{"compound": "CsRbSbTlCl6", "space_group": "F-43m", "method": "PET-MAD-S 1.6 (machine-learned potential)", "lowest ω_opt(Γ) (< 0 if imaginary) [cm-1]": -57.97}
{"compound": "ZrVWC2", "space_group": "R3m", "system": "+2.4% biaxial strain in the (0001) plane", "method": "DFT-PBEsol", "E(ε) − E(0) [meV per atom]": 16.60, "average in-plane stress (tensile positive) [GPa]": 9.345}
{"compound": "NbVO4", "space_group": "Pmn2_1", "method": "DFT-PBEsol", "mean atomic volume [Å³/atom]": 10.9}
{"compound": "Hf3SnO8", "space_group": "C222", "method": "DFT-PBEsol", "mean atomic volume [Å³/atom]": 13.8}
{"compound": "NaMgHBr2", "space_group": "Pmmm", "system": "pressurized to 1 GPa", "method": "CHGNet 0.3.0 (machine-learned potential)", "mean atomic volume [Å³/atom]": 21.6}
{"compound": "Hf3Ni4Ge4", "space_group": "Immm", "method": "DFT-PBE", "magnetic moment per atom [μB per atom]": 0.00}
{"compound": "gallium phosphide", "space_group": "R-3m", "method": "DFT-PBE", "mean atomic volume [Å³/atom]": 21.1, "experimental value": "GaP (F-43m): volume = 20.24 Å³/atom (diffraction)"}
{"compound": "2H delafossite copper aluminum oxide", "system": "uniaxially strained by -3% along [0001]", "method": "DFT-PBEsol", "remark": "doubtful", "stress along the uniaxial loading direction (positive for tension) [GPa]": -16.52}
{"compound": "alpha-NaH2N", "method": "DFT-PBE", "mh* (harmonic average over directions) [mₑ]": 2.246}
{"compound": "iron trigallide", "space_group": "P4_2/mnm", "system": "(001)-plane biaxial strain: +2%", "method": "DFT-PBEsol", "theoretical smallest direct gap [eV]": 0.706}
{"compound": "magnesium hydride", "space_group": "Pnma", "method": "PET-OMat-S (machine-learned potential)", "heat of formation [eV per atom]": -0.11, "experimental value": "MgH2 (rutile, P42/mnm): formation enthalpy = -75.3 kJ/mol"}
{"compound": "ordered Hf0.4Zr0.6O2", "space_group": "I4/mmm", "system": "+3% biaxial strain in (001), no Poisson relaxation", "method": "MACE-MPA-0 (machine-learned potential)", "E(ε) − E(0) [meV per atom]": 36.75, "average in-plane stress (tensile positive) [GPa]": 16.54}
{"compound": "Cu3TaSe2S2", "space_group": "Cmm2", "method": "DFT-r2SCAN", "mean atomic volume [Å³/atom]": 21.7}
{"compound": "aluminum tantalate", "space_group": "I4_1/a", "method": "DFT-PBE", "mass density [g cm⁻³]": 7.651, "mean distance to the closest neighbouring atom [Å]": 1.834, "length of lattice vector a [Å]": 4.804, "unit-cell edge length c [Å]": 10.23, "minimum Al–neighbor distance d_min [Å]": 1.797, "experimental value": "AlTaO4 (alumotantite, Pbcn): density = 7.47 g/cm³"}
{"compound": "SnGe", "space_group": "F-43m", "method": "DFT (LDA)", "remark": "doubtful: it includes the strain energy of another functional's geometry", "heat of formation [eV per atom]": 0.04}
{"compound": "LiBiGe2O6", "space_group": "P4/mmm", "method": "SevenNet-0 (machine-learned potential)", "stiffness matrix element C44 [GPa]": 95.51, "VRH Poisson's ratio": 0.271, "longitudinal wave speed cL in a polycrystal [km s⁻¹]": 6.452, "transverse acoustic velocity vT in polycrystalline form [km s⁻¹]": 3.616, "θD^el [K]": 539.4}